Calculated properties

formula; space group; system; functional; remark; result; experiment
orthorhombic MgZnSn4O10; Amm2; Ga incorporated on the Sn sublattice (GaSn) (site 1 of 2), substitution level 1/12; DFT-PBE; -; substitutional energy 1.34 eV; -
ScNbCo2Sb2; R3m; -; DFT (LDA); -; E_f -0.73 eV per atom; -
trigonal SnMoS2Se2; P3m1; Nb incorporated on the Sn sublattice (NbSn), substitution level 1/4; PBE+D3(BJ); -; average DOS within approximately ±0.4 eV of the Fermi level 0.264 states/eV per atom; -
zinc-blende AlAs; F-43m; neutral Al vacancy, 32-atom cell; PBEsol+D3(BJ); doubtful: the moment doesn't fit the electron count, so bands are partly filled on this k-mesh; "total magnetization of the cell 1.667 μB; largest local spin magnetic moment μ_spin 0.308 μB"; -
tetragonal InAl4; I4/mmm; neutral interstitial B atom (B(i)), supercell size: 25 atoms; DFT-PBE; doubtful: the k-mesh, or the interpolation on it, may be too coarse; average DOS within approximately ±0.4 eV of the Fermi level 0.421 states/eV per atom; -
K6Cl5Br; P2/m; (110) surface, 7.9 Å film; hybrid DFT (HSE06); -; calculated electronic band gap 4.52 eV; -
α-LiAlO2; -; neutral interstitial H atom (H(i)), supercell size: 28 atoms; HSE06@PBE; -; "calculated energy gap between occupied and unoccupied states 3.357 eV; total magnetization of the cell 1 μB; largest local spin magnetic moment μ_spin 0.220 μB"; -
ilmenite-type NaBiO3 (11-20) surface; -; film thickness 5.6 Å; hybrid DFT (HSE06); -; electron affinity χ 5.31 eV; -
tetragonal Pb2ZrTiO6; I4mm; neutral O vacancy defect (VO) (next to 1 Zr), supercell size: 30 atoms; DFT (r2SCAN); -; "calculated largest energy gap near the Fermi level 1.282 eV; calculated energy gap between occupied and unoccupied states 0.000 eV"; -
monoclinic TaW (100) surface; C2/m; film thickness 11.2 Å; PW91; -; WF 4.07 eV; -
hcp Al; P63/mmc; (10-10) surface, 4.9 Å film; DFT-PBEsol; -; E_surf 0.90 J/m^2; Al (Fm-3m): mean surface energy 0.98 J/m²
triclinic HfPbGeSiO8; P-1; -; SevenNet-0 (machine-learned potential); -; K_0 192 GPa; -
tetragonal Hf2Ni2PbSi; P-4m2; -; SevenNet-0 (machine-learned potential); -; mean atomic volume 18.1 Å^3/atom; -
trigonal InGaSSe; P3m1; As incorporated on the S sublattice (AsS) (site 1 of 4), 8.33% As substitution; PBE+D3(BJ); doubtful; "total magnetization of the cell 0.123 μB; largest local spin magnetic moment μ_spin 0.025 μB"; -
monoclinic In2Ge2O7 (110) surface; -; film thickness 16.0 Å; HSE06@PBE; -; ionization potential (IP) 8.79 eV; -
rhombohedral PbSnSSe; R3m; -; PET-OMat-S (machine-learned potential); -; mean atomic volume 27.5 Å^3/atom; -
tetragonal Sr2MnO4; I4/mmm; -; HSE03; -; "calculated largest energy gap near the Fermi level 1.920 eV; calculated energy gap between occupied and unoccupied states 1.920 eV; largest local spin magnetic moment μ_spin 2.894 μB"; ordered moment 2.42 μB (K2NiF4 type, for Mn, along c, neutron diffraction)
Al5PAs4; R3m; -; PBE+D3; doubtful: it includes the strain energy of another functional's geometry; E_f -0.53 eV per atom; -
B1 KF (001) surface; -; film thickness 8.1 Å; HSE06@PBE; -; calculated direct gap E_g,dir 7.084 eV; bulk KF (Fm-3m): band gap 10.8 eV
fcc Au (111) surface; -; film thickness 16.8 Å; EAM (force field); -; E_surf 0.79 J/m^2; Au (Fm-3m): mean surface energy 1.4 J/m² (solid-vapor)
InGaAl2O6; Cm; neutral Al vacancy (site 2 of 2), 30-atom cell; DFT (LDA); -; "total magnetization of the cell 2.998 μB; largest local spin magnetic moment μ_spin 0.540 μB"; -
Cd2HgSeTe2; P3m1; -; PET-OMAD-S (machine-learned potential); -; E_f -0.33 eV per atom; -
orthorhombic Hf2VCN2 (010) surface; Imm2; film thickness 4.4 Å; r2SCAN+rVV10; "not the ground state; doubtful"; average DOS within approximately ±0.2 eV of the Fermi level 0.578 states/eV per atom; -
monoclinic HfO2; P21/c; P substituting for O (3-fold site), 1 in 16; optB86b-vdW; -; "total magnetization of the cell 1 μB; largest local spin magnetic moment μ_spin 0.308 μB"; -
tetragonal ScV4N5; P4/mmm; -; DFT-PBE; -; "a-axis lattice constant 7.104 Å; lattice parameter c 3.074 Å"; -
CdTe; P3m1; Bi substituting for Te, 1 in 18; DFT-PBEsol; doubtful; "total magnetization of the cell 0.499 μB; largest local spin magnetic moment μ_spin 0.104 μB"; -
monoclinic Sb4S3Te3; Cm; -; MACE-MPA-0+D3(BJ) (machine-learned potential); -; K_0 44 GPa; -
beta-Si3N4 (0001) surface; -; film thickness 5.9 Å; DFT-PBEsol; doubtful: it includes the strain energy of another functional's geometry; E_surf 2.78 J/m^2; Si3N4 (phase not stated): mean surface energy 1.8 J/m² (clean powder surface)
cubic Li3OCl; Pm-3m; neutral O vacancy defect (VO), supercell size: 40 atoms; DFT (LDA); -; "calculated largest energy gap near the Fermi level 2.943 eV; calculated energy gap between occupied and unoccupied states 1.415 eV"; -
monoclinic TaMoS4; Cm; nanosheet, 2-layer stack; PBE+D3(BJ); -; WF 5.99 eV; -
trigonal WVS2Te2; P3m1; Br incorporated on the Te sublattice (Br(Te)) (next to 3 V), substitution level 1/8; WC; doubtful: it includes the strain energy of another functional's geometry; substitutional energy -0.90 eV; -
hexagonal WAs (10-10) surface; P63mc; film thickness 10.5 Å; r2SCAN+rVV10; -; WF 4.50 eV; -